In experiments on SrZnO2 (Pnma), the band gap is 3.95 eV (nanostructure, optical absorption edge). We ran DSH on SrZnO2 [R-3m] and found that its computed widest gap near the Fermi level is 5.280 eV and its computed gap between filled and empty levels is 5.280 eV.